compound & symmetry & system & functional & result & observed \\
\hline
Zn3Al & R-3m & - & r²SCAN & volume 14.8 Å³ per atom & - \\
SrPb2SeS2 & Immm & - & r2SCAN+rVV10 & density 6.47 g/cm³; energy above competing phases 28 meV/atom; cohesive energy 4.09 eV/atom & - \\
(111) D03 TaW$_{3}$ surface & - & - & r²SCAN & surface energy 3.81 J/m² & - \\
niobium oxynitride (NbON) & Pbca, no. 61 & - & MPB, on r2SCAN+rVV10 with the gap of HSE06 & least pitch of two waveguides at 633 nm 496 nm & - \\
CsAu4 & Fmmm & - & r²SCAN & ratio of the second-greatest to the greatest of the three principal plasma energies 0.94; share of sunlight that a flat surface absorbs 45 %; transmittance of daylight through a film 10 nm thick 66 %; plasmonic quality −ε1/ε2 at 633 nm 1.01; reflectance at 633 nm 51 %; contrast of the reflectance between polarisations at 633 nm 61 points & - \\
Hf4Ti2RhIr5Bi2Sb4 & P-4m2 & gap: G0W0, wavelength: 365, period: 100, width: 30, height: 150 & r2SCAN with the gap of G0W0@r2SCAN, with independent particles & film's refractive index n at 365 nm 3.74; film's extinction coefficient k at 365 nm 2.45 & - \\
rhombohedral BTO & R3m, no. 160 & - & r2SCAN+rVV10 & volume 12.8 Å³ per atom & volume 12.84 Å³/atom (diffraction) \\
Al$_{4}$SiO$_{8}$ & F$\bar{4}$3m, no. 216 & - & r²SCAN & density 3.66 g/cm³; energy above competing phases 326 meV/atom; cohesive energy 6.13 eV/atom & Al4SiO8 (2:1 mullite, Pbam): density 3.125 g/cm³ (298 K, X-ray diffraction) \\
NiMn5N5 & P4/mmm & - & a learned potential, Reuss's bound at 300 K, on a structure that the potential relaxed and DFT didn't & Reuss bulk modulus at 300 K by a learned potential 151.3 GPa & - \\
YTaO4 & P2/c & temperature: 300 & Boltzmann equation in PET-MAD, on a structure that the potential relaxed and DFT didn't & mean lattice thermal conductivity at 300 K by the Boltzmann equation in a learned potential 6.95 W/(m K); lattice thermal conductivity in its best direction at 300 K by the Boltzmann equation in a learned potential 8.45 W/(m K); lattice thermal conductivity in its worst direction at 300 K by the Boltzmann equation in a learned potential 4.83 W/(m K); ratio of the best direction's lattice thermal conductivity to the worst's at 300 K by the Boltzmann equation in a learned potential 1.75; mean lattice thermal conductivity with one isotope of each element at 300 K by the Boltzmann equation in a learned potential 6.96 W/(m K); mean width of the phonons, as a share of their frequency, at 300 K by the Boltzmann equation in a learned potential 1.87 % & - \\
LiAl2F7 & C2/c & - & r²SCAN & density 3.25 g/cm³; energy above competing phases 21 meV/atom; cohesive energy 5.21 eV/atom & - \\
(0001) CuSiSe surface & P$\bar{3}$m1, no. 164 & - & r2SCAN+rVV10 & surface energy 0.29 J/m² & - \\